At the DFT-r2SCAN level, TcHg2F6 (space group P-1) shows a cell volume per atom of 16.2 Å³/atom.
According to r²SCAN+U+rVV10, WICl3 (space group C2/m) has a cell volume per atom of 28.4 Å³/atom.
At the DFT-r2SCAN level, HfFeRuAl (space group F-43m) shows a cell volume per atom of 14.7 Å³/atom.
According to DFT-r2SCAN, Pt3IrBa2Ge4 (space group P-4m2) has a cell volume per atom of 20.7 Å³/atom.
At the DFT-r2SCAN level, Sc6Ge2SbS3 (space group C2/m) shows a cell volume per atom of 20.2 Å³/atom.
At the DFT-r2SCAN level, Sn2Zn4Sc3 (space group C2/m) shows a cell volume per atom of 19.0 Å³/atom.
At the DFT-r2SCAN level, FeYbGe (space group C2/m) shows a cell volume per atom of 19.5 Å³/atom. Experimentally, it has a volume of 18.36 Å³/atom (diffraction).
At the DFT-r2SCAN level, Ti4Ga3 (space group P63/m) shows a cell volume per atom of 16.0 Å³/atom.
At the DFT-r2SCAN level, FeCr2Ge (space group Ama2) shows a cell volume per atom of 13.2 Å³/atom.
According to r²SCAN+rVV10, C2H3AgN3O4Re (space group P-1) has a cell volume per atom of 11.7 Å³/atom. Experimentally, it has a volume of 12.30 Å³/atom (296 K, diffraction).
At the DFT-r2SCAN level, SnNb2Ta (space group Ama2) shows a cell volume per atom of 18.6 Å³/atom.
According to DFT-r2SCAN, Rh4MoZr5 (space group P4/mmm) has a cell volume per atom of 17.8 Å³/atom.
According to DFT-r2SCAN, EuNaGeO4 (space group Pnma) has a cell volume per atom of 14.3 Å³/atom.
According to DFT-r2SCAN, SnAgEr (space group P-62m) has a cell volume per atom of 23.0 Å³/atom.
According to DFT-r2SCAN, Pu2Ba3LiO9 (space group Cm) has a cell volume per atom of 15.5 Å³/atom.
At the DFT-r2SCAN level, Sn3PtCa3 (space group C2/m) shows a cell volume per atom of 26.8 Å³/atom.